Calculated properties

Crystal & Symmetry & System & Theory & Remark & Result & experiment \\
\hline
SnTe & R-3m & on the lattice of GeTe & DFT (LDA) & doubtful & density of states within about 0.2 eV of the Fermi energy 0.124 states/eV per atom & - \\
AlB$_3$N$_3$P & Pmm2 & at 4.5 GPa & GFN1-xTB (tight binding) & - & theoretical E$_{gap}$ 0.66 eV & - \\
B20 RuSi & - & - & PET-OMat-S (machine-learned potential) & without LO-TO splitting & ω$_{max}$(Γ) 430 cm^-1 & - \\
LaAuAl3 & I4mm & - & DFT-PBEsol & without LO-TO splitting & ω$_{max}$(Γ) 349 cm^-1 & - \\
NiCoFeMn & P2/m & - & MACE-MPA-0 (machine-learned potential) & - & G$_{Hill}$ 91.64 GPa; Hill-averaged Young's modulus 227.6 GPa; ν$_{VRH}$ 0.242; longitudinal sound speed in the polycrystalline material 5.642 km/s; speed of sound (shear waves, polycrystal) 3.293 km/s; Debye temperature from elastic constants 485.7 K & NiCoFeMn (Fm-3m): shear modulus = 77 GPa (polycrystal), Poisson's ratio = 0.22 (polycrystal) \\
ReCl$_6$ & R$\bar{3}$ & -2% [0001] uniaxial strain & r²SCAN+rVV10 & - & theoretical E$_{gap}$ 0.00 eV & - \\
K2NiF4-type MnSr$_2$O$_4$ & - & - & DFT-PBEsol & doubtful & CBM effective mass 0.38 m0 & - \\
ScB$_4$N$_5$ & R3m & - & DFT-PBEsol & - & volume 7.2 Å³ per atom & - \\
PdCuIn4 & I422 & - & DFT-PBE & - & wavenumber of the lowest-lying optical phonon at the Brillouin zone centre (negative if imaginary) 72.60 cm^-1 & - \\
cubic Cs3Sb & Fm-3m & -3% uniaxial strain along [110], other dimensions held & HSE06@PBE & - & theoretical smallest valence-to-conduction band gap at the same k-point 1.665 eV & unstrained Cs3Sb (alloy, Fd-3m): band gap = 1.6 eV (300 K) \\
AlGaO$_3$ & R$\bar{3}$ & -1.2% biaxial strain parallel to (10$\bar{1}$0) & DFT-PBE & - & lattice parameter c 13.25 Å; volumetric mass density 5.181 g/cm3; ⟨d$_{NN}$⟩ 1.886 Å; distance from aluminum to the closest atom in its first coordination shell 1.870 Å; longest Al bond length in the first coordination shell 1.982 Å; relative change in the (10$\bar{1}$0) interplanar spacing 0.830 % & - \\
Mo$_4$TaTi & Amm2 & - & rVV10 & doubtful: it includes the strain energy of another functional's geometry & formation energy -0.10 eV atom⁻¹ & - \\